First-principles data

According to DFT-HSE06, hexagonal FeGe (P6/mmm) has a total spin magnetic moment of the cell of 47.16 Bohr magnetons and a maximum local spin moment of 2.823 Bohr magnetons. Measurements on it find an ordered moment of 1.7 μB (for Fe, roughly). According to WC, a Ga-for-C substitution (GaC) (site 1 of 2) in K₃ReC₄N₄O₂ (No. 2) (1 out of 8) has a total spin magnetic moment of the cell of 1 Bohr magnetons and a maximum local spin moment of 0.884 Bohr magnetons. According to TM, Te substituting for Nb in ferroelectric LiNbO3 (R3c) (25% Te) (remark: doubtful) has a total spin magnetic moment of the cell of 0.438 Bohr magnetons and a maximum local spin moment of 0.085 Bohr magnetons. According to DFT-PBEsol, a neutral Ge vacancy (VGe) (site 1 of 2) in HfGe₂SiO₈ (No. 6) (48-atom simulation cell) (remark: doubtful: the moment doesn't fit the electron count, so bands are partly filled on this k-mesh) has a total spin magnetic moment of the cell of 2.488 Bohr magnetons and a maximum local spin moment of 0.354 Bohr magnetons. According to SCAN+rVV10, Fe substituting for V in α-Cu3V2O8 (P-1) (1 in 4) has a total spin magnetic moment of the cell of 7 Bohr magnetons and a maximum local spin moment of 0.882 Bohr magnetons. According to DFT-r2SCAN, a neutral Mg vacancy (site 3 of 4) in Mg4CdTe5 (Cm) (30-atom cell) has a total spin magnetic moment of the cell of 1.994 Bohr magnetons and a maximum local spin moment of 0.270 Bohr magnetons. According to r²SCAN+D3(BJ), a neutral N vacancy (VN) (site 7 of 8) in In₅Ga₂AlN₈ (No. 156) (48-atom simulation cell) (remark: doubtful) has a total spin magnetic moment of the cell of 0.121 Bohr magnetons and a maximum local spin moment of 0.009 Bohr magnetons. At the DFT (LDA) level, a neutral Ga vacancy (VGa) (site 2 of 3) in Ga₃Al₃PAs₅ (No. 1) (24-atom simulation cell) (remark: doubtful) shows a total spin magnetic moment of the cell of 0.000 Bohr magnetons and a maximum local spin moment of 0.000 Bohr magnetons. At the DFT (LDA) level, a neutral Pt vacancy (VPt) in Fr₂PtTe₂ (No. 71) (35-atom simulation cell) (remark: doubtful: the moment doesn't fit the electron count, so bands are partly filled on this k-mesh) shows a total spin magnetic moment of the cell of 0.804 Bohr magnetons and a maximum local spin moment of 0.081 Bohr magnetons. According to vdW-DF-C09, a neutral S vacancy (VS) (site 1 of 2) in SnSSe (No. 160) (24-atom simulation cell) has a total spin magnetic moment of the cell of 0.000 Bohr magnetons and a maximum local spin moment of 0.000 Bohr magnetons. At the DFT (LDA) level, a Sb-for-Si substitution (SbSi) in CaAlSiO₄F (No. 15) (1 out of 4) shows a total spin magnetic moment of the cell of 1 Bohr magnetons and a maximum local spin moment of 0.288 Bohr magnetons. According to DFT-HSE06, neutral antisite Sc on the Ti sublattice (ScTi) in Ba₃ScTi₂O₉ (No. 164) (30-atom simulation cell) (remark: doubtful) has a total spin magnetic moment of the cell of 3 Bohr magnetons. According to DFT (LDA), neutral interstitial As (Asᵢ) in AsS (arsenic monosulfide) (No. 19) (32-atom simulation cell) has a total spin magnetic moment of the cell of 0.987 Bohr magnetons and a maximum local spin moment of 0.185 Bohr magnetons. At the PBEsol+U level, As substituting for Si in Mg2SiO4 (Fd-3m) (1 in 8) shows a total spin magnetic moment of the cell of 0.999 Bohr magnetons and a maximum local spin moment of 0.205 Bohr magnetons. According to DFT-r2SCAN, Ba substituting for Cs in Cs2AgCuBr6 (I4/mmm) (12.5% Ba) (remark: doubtful) has a total spin magnetic moment of the cell of 1 Bohr magnetons. At the r²SCAN+rVV10 level, In substituting for Sn in CaMn2SnO6 (R3) (1 in 4) shows a total spin magnetic moment of the cell of 31 Bohr magnetons and a maximum local spin moment of 3.768 Bohr magnetons.